DFT results

* BaTmFe4O7 (P21): r2SCAN+U and HSE06 wavenumber of the most intense infrared band 344 cm^-1, IR intensity of the most intense mode 864 km/mol, total integrated IR intensity 8856 km/mol, highest polar LO phonon frequency 653 cm^-1
* Zr3N4 (trizirconium tetranitride) (R-3m): DFT-r2SCAN maximum phonon frequency 788 cm^-1, ω_LO,max at Γ 773 cm^-1, mean phonon frequency 370 cm^-1, Θ_D from the first moment of the phonon DOS 710 K, widest gap in the phonon density of states 0 cm^-1, zero-point energy 68.8 meV/atom
* scheelite-type strontium molybdate(VI) (I41/a): DFT-r2SCAN pressure coefficient of the highest-frequency mode 3.4 cm-1/GPa, mode Grüneisen parameter of the highest-frequency phonon 0.27, lowest mode Grüneisen constant from 50 cm-1 upwards -0.44, bulk modulus 73 GPa; vs experiment: bulk modulus 73 GPa (from elastic constants compiled in Landolt-Börnstein)
* AlLiGe (F-43m): DFT-r2SCAN electronic contribution to the dielectric constant 13.5, lattice contribution to the permittivity ε_latt 3.42, refractive index n 3.67, birefringence magnitude 0.000, electronic zero-frequency reflectivity R(0) 0.327, electronic polarizability 10.2 Å³ per formula unit